[r²SCAN+rVV10] Be2SnGeP4 (space group #82): magnetic moment = 0.00 μB per atom
[r²SCAN] MoCoP (space group Pnma) (remark: the magnetic order is undecided): magnetic moment = 0.05 μB per atom
[r²SCAN+rVV10] 6H-BaFeO3 (space group P63/mmc): D_calc = 6.49 g/cm³, E_hull (compound itself excluded from the hull) = 17 meV/atom, crystal binding energy relative to isolated atoms = 5.46 eV per atom, Fermi-level density of states = 0.21 per eV per atom [measured: BaFeO3 (perovskite type): density = 6.303 g/cm³ (X-ray cell volume)]
[r²SCAN+rVV10] NiPTe3 (space group #12): incompressibility = 30 GPa
[r²SCAN+rVV10] Ba2Ga3Ge(0 1 0) surface (space group #69): surface energy per unit area = 1.02 J/m^2
[r²SCAN] IrPt2 (space group #164): shear modulus μ = 105 GPa, elastic modulus (E) = 283 GPa
[r²SCAN+rVV10] La3Zn11 (space group #71): magnetic moment = 0.00 μB per atom
[r²SCAN+rVV10] InAsTe3 (space group #14): incompressibility = 14 GPa
[r²SCAN] Co2Ni7 (space group #162): largest local moment = 1.99 μ_B, μ0M = 1.08 T, absolute value of the spin polarization at EF = 73 %, magnetic energy difference ΔE = E_other − EFM (lowest-energy other order) = 36 meV per magnetic atom
[r²SCAN+rVV10] Ba2PtCu (space group #38): shear modulus μ = 16 GPa, elastic modulus (E) = 41 GPa
[r²SCAN] Y4Ag (space group #87): elongation of the equilibrium crystal habit = 1.01, degree of flatness of the equilibrium particle shape = 1, relative area of the most exposed facet family in the Wulff construction = 53 %, area-weighted mean surface energy from the Wulff construction = 0.97 J/m^2, formation energy at a particle size of 5 nm = 0.144 eV per atom, particle sphericity from the Wulff construction = 0.94
[r²SCAN+rVV10] CaGa5(21-32) surface (space group #191): surface energy per unit area = 0.64 J/m^2
[r²SCAN] Ta3Al (space group #223), no spin: D_calc = 13.61 g/cm³, crystal binding energy relative to isolated atoms = 7.02 eV per atom, Fermi-level density of states = 1.346 per eV per atom
[r²SCAN] tricobalt tetrasulfide (space group #227), C_i (remark: may include the filling of a band): binding energy Eb of one inserted C atom = -3.45 eV
[the Hubbard-I limit (on PBEsol, with multiplets scaled to measurement)] perovskite praseodymium scandate: valency of the f-element ion within the Hubbard-I approximation = 3, Hubbard-I charge-transfer energy ΔCT (filled bands → f shell) = 5.6 eV
[r²SCAN] gadolinium oxyorthosilicate (space group #14) (remark: the magnetic order is undecided): largest local moment = 6.87 μ_B, μ0M = 0.00 T, magnetic energy difference ΔE = E_other − EFM (lowest-energy other order) = -2 meV per magnetic atom
[r²SCAN+rVV10] β-gallium(II) telluride: heat of formation = -0.41 eV per atom [measured: GaTe (C2/m): formation enthalpy = -78 kJ/mol (298 K, calorimetry)]
[r²SCAN] NaSmTe2 (space group R-3m): heat of formation = -1.59 eV per atom
[HSE] K4BaTa6Si4O26 (space group #38): calculated SOC-corrected band gap = 4.55 eV
[r²SCAN] Ta5GaGe2 (space group #140): heat of formation = -0.40 eV per atom
[r²SCAN] CuMg7In8F40 (space group #2): shear modulus μ = 40 GPa, elastic modulus (E) = 103 GPa
[RPBE] VW2MnB4(0 0 1) surface (space group #25): adsorption energy of atomic hydrogen at the GGA-RPBE level = -0.01 eV, adsorption energy of atomic nitrogen at the GGA-RPBE level = -0.70 eV, hydrogen adsorption energy minus nitrogen adsorption energy calculated with the RPBE functional = 0.686 eV
[r²SCAN] tetragonal lanthanum vanadate (space group #141), neutral Va_O: change in total cell magnetization due to one vacancy = 0.00 μ_B
[HSE] MgZnS2 (space group #33): calculated smallest direct band-gap energy Eg,dir = 3.97 eV, D_calc = 2.99 g/cm³, E_hull (compound itself excluded from the hull) = 14 meV/atom